C13H9BrO (P-1): calculated and measured properties

Volume. Calculations give 10.45 Å³/atom with r2SCAN+rVV10. Measurements give 10.97 Å³/atom (100 K, diffraction).